DFT results

## VWP in Pnma
r2SCAN, from the Fermi surface results
mean plasma energy ħω_p: 3.38 eV

## Lu₅Ni₂Sb in #140
r2SCAN+rVV10, from the Fermi surface results
mean plasma energy ħω_p: 2.11 eV

## FeIr3 in P4/mmm
r2SCAN, from the Fermi surface results
mean plasma energy ħω_p: 5.43 eV

## ThB2C in Pmma
PBE, from the Fermi surface results
mean plasma energy ħω_p: 3.62 eV

## Ni₂₀P₆Zr₃ in #225
r2SCAN, from the Fermi surface results
mean plasma energy ħω_p: 1.69 eV

## NbSeTe in #156
r2SCAN, from the Fermi surface results
mean plasma energy ħω_p: 3.88 eV

## 1T-TaSe2 in P-3m1
r2SCAN, from the Fermi surface results
mean plasma energy ħω_p: 4.51 eV
expt.: TaSe2 (P63/mmc): plasma energy = 0.746 eV (along c, from the spectral weight below 2,000 cm⁻¹, by infrared reflectivity, on a single crystal)

## InTh₃ in #91
r2SCAN, from the Fermi surface results
mean plasma energy ħω_p: 2.22 eV

## Au₃BaK₂Sb₃ in #193
r2SCAN+rVV10, from the Fermi surface results
mean plasma energy ħω_p: 3.62 eV

## AgNNi₃ in #221
r2SCAN, from the Fermi surface results
mean plasma energy ħω_p: 3.62 eV

## Ga₂Rh₃Y in #191
r2SCAN+rVV10, from the Fermi surface results
mean plasma energy ħω_p: 5.00 eV

## LiMnS2 in P4/mmm
r2SCAN, from the Fermi surface results
mean plasma energy ħω_p: 4.06 eV

## MgNi3Be2 in P4/mmm
r2SCAN, from the Fermi surface results
mean plasma energy ħω_p: 6.15 eV

## YFe2H in C2/m
r2SCAN, from the Fermi surface results
mean plasma energy ħω_p: 3.04 eV

## C₂Nb₂Sc in #166
r2SCAN, from the Fermi surface results
mean plasma energy ħω_p: 3.73 eV

## IrTe2 in P-3m1
PBE, from the Fermi surface results
mean plasma energy ħω_p: 4.69 eV
expt.: plasma energy = 4.84 eV (roughly, in the basal plane, at 300 K, by optical reflectance, on a single crystal)

## As₂Na₂PdRu in #129
r2SCAN, from the Fermi surface results
mean plasma energy ħω_p: 3.31 eV

## Nb₄NiP in #124
r2SCAN+rVV10, from the Fermi surface results
mean plasma energy ħω_p: 2.94 eV

## L12 Fe3Ga in Pm-3m
r2SCAN, from the Fermi surface results
mean plasma energy ħω_p: 3.73 eV

## Fe₂GePd in #123
r2SCAN, from the Fermi surface results
mean plasma energy ħω_p: 5.82 eV

## BaNiPbSn₃ in #63
r2SCAN, from the Fermi surface results
mean plasma energy ħω_p: 4.31 eV

## InNi₂Sc₂ in #127
r2SCAN, from the Fermi surface results
mean plasma energy ħω_p: 3.43 eV

## ThMn2AlSi2 in Cmmm
r2SCAN, from the Fermi surface results
mean plasma energy ħω_p: 2.74 eV

## BaAg2Bi2 in I4/mmm
r2SCAN, from the Fermi surface results
mean plasma energy ħω_p: 3.42 eV